lanthanum monogermanide in #62 by DFT-r2SCAN -> calculated bandgap 0.00 eV; vs measured: band gap 0 eV (metallic, no gap)
MgCd2(PO4)2 in P-1 by DFT-HSE06 -> κ_ph at room temperature along the most thermally conductive direction, from the BTE at the HSE06 level 3.69 W/m·K
chalcopyrite MgSnAs2 by DFT-HSE06 -> calculated direct gap E_g^dir 1.30 eV, calculated band-gap energy (incl. SOC) 1.21 eV
Li3Sr3Cd in Imm2 by G0W0 from r2SCAN -> τ_e at 2 eV (G₀W₀) 2.41 fs, inelastic mean free path (IMFP) of 2 eV electrons from G₀W₀ 0.9 nm, inelastic mean free path (IMFP) of 5 eV electrons from G₀W₀ 0.3 nm, quasihole lifetime at 2 eV from one-shot GW 1.6 fs, hot-hole inelastic mean free path λ_h at 2 eV from one-shot GW 0.7 nm
Zr2TlIn in P4/mmm by DFT-r2SCAN -> B_0 99 GPa
In2Ga3P3S3 in Pmm2 by DFT-HSE06 -> calculated direct gap E_g^dir 2.16 eV, D_calc 4.05 g/cc, energy relative to competing phases 21 meV atom⁻¹
MgZnS2 in Pna21, temperature: 300 by r2SCAN+rVV10 -> r2SCAN-BTE phonon thermal conductivity at room temperature, maximised over all directions 13.48 W/m·K, mean κ_lat at room temperature with no phonon–isotope scattering (r2SCAN phonon BTE) 13.12 W/m·K, Γ_4ph/Γ_total of heat-carrying phonons at room temperature (r2SCAN, BTE) 9.1 %, phonon mean free path at 50% cumulative lattice thermal conductivity at room temperature (BTE, r2SCAN) 178.2 nm, κ_ph,a (300 K, r2SCAN BTE) 12.10 W/m·K, r2SCAN lattice thermal conductivity κ_L in the b direction at room temperature from the phonon Boltzmann equation 12.56 W/m·K
Hf3Al in P63/mmc by DFT-r2SCAN -> shear modulus of elasticity 61 GPa, Young's modulus of elasticity 155 GPa
orthorhombic calcium titanium trioxide in #62, temperature: 300 by DFT-PBEsol -> κ_L in the highest-conductivity direction (BTE, PBEsol, 300 K) 3.50 W/m·K, average κ_L at room temperature without isotope scattering (PBEsol, phonon BTE) 3.29 W/m·K, PBEsol-BTE ratio of four-phonon to total scattering for heat-transporting modes at room temperature 18.9 %, phonon mean free path at 50% cumulative lattice thermal conductivity at room temperature (BTE, PBEsol) 1.8 nm, a-axis lattice thermal conductivity at room temperature (BTE, PBEsol) 3.50 W/m·K, b-axis lattice thermal conductivity κ_lat at room temperature (PBEsol, phonon BTE) 3.14 W/m·K; vs measured: thermal conductivity 0.0473 W/(cm K) (317.8 K)
rhombohedral dibismuth triselenide in #166, start: r²SCAN by G0W0's levels and their symmetry (from r2SCAN, with HSE06's spin-orbit coupling) -> energy margin of the topological classification (G0W0) 0.04 eV, signed inversion gap at the G0W0 level (negative when bands are inverted) -0.04 eV
ZnInAsSe in #160 by r2SCAN+rVV10 -> formation energy per atom -0.54 eV atom⁻¹
LiFeSi in #11, double counting: fixed, bands: r2scan, kelvin: 600, wavelength: 5000 by r2SCAN+DMFT at 600 K with a fixed double counting -> energy gap of the paramagnetic phase in the DMFT optical-response calculation 0.0 eV, reflectivity at 5000 nm (DMFT) 83 %, DMFT-calculated linear absorption coefficient for 5000 nm light 26.2 per μm, DMFT optical spectral weight below 0.5 eV relative to band theory 80 %, α_sol (flat surface, DMFT) 47.3 %, visible light transmittance of a 10 nm metal film (DMFT) 28 %
CaGa4O7 in C2/c, temperature: 300 by DFT-PBEsol -> κ_L in the highest-conductivity direction (BTE, PBEsol, 300 K) 7.54 W/m·K, average κ_L at room temperature without isotope scattering (PBEsol, phonon BTE) 5.66 W/m·K, PBEsol-BTE ratio of four-phonon to total scattering for heat-transporting modes at room temperature 11.5 %, phonon mean free path at 50% cumulative lattice thermal conductivity at room temperature (BTE, PBEsol) 26.7 nm, a-axis lattice thermal conductivity at room temperature (BTE, PBEsol) 4.83 W/m·K, b-axis lattice thermal conductivity κ_lat at room temperature (PBEsol, phonon BTE) 4.58 W/m·K
Cu2GaAlS4 in #82 by DFT-r2SCAN -> D_calc 3.95 g/cc, energy relative to competing phases 1 meV atom⁻¹, cohesive energy of the solid 4.09 eV atom⁻¹
zinc pyrovanadate in #14 by DFT-r2SCAN -> formation energy per atom -2.23 eV atom⁻¹
SrNiGe in #62 by DFT-r2SCAN -> cell volume per atom 22.5 Å^3/atom; vs measured: volume 22.71 Å³/atom (293 K, diffraction)